Simulation summary

Crystal  Symmetry  Case  lab value  Functional  Theoretical VBM–CBM gap [eV]
SnGeHfSiO8  Imm2  -  -  r²SCAN  2.76
W2Ag  Fmmm  +0.75% uniaxial strain along [100]  -  SCAN  0.00
CsPbClBr₂  No. 123  -  CsPbClBr2 (alloy, Pnma): band gap 2.59 eV  GW (G₀W₀@LDA)  2.95
Nb₃V₃S₈ (niobium vanadium sulfide)  No. 6  biaxially strained by +2.4% in the (100) plane, cell otherwise fixed  -  WC  0.00
TaSiC₂  No. 186  -2.25% strain applied along the [11̄00] axis  -  r²SCAN  0.00
vanadium(IV) oxide(R)  -  ε = +2.4% along [001], all other strain components zero  unstrained VO2 (monoclinic): band gap 0.6 eV (semiconducting phase, approximate value)  GGA-PBE  0.00
MgCd  P3m1  +4.5% biaxial strain in the (0001) plane  -  GGA-PBE  0.00
Rh2CdSn  Fm-3m  at 5 GPa  -  vdW-DF2  0.00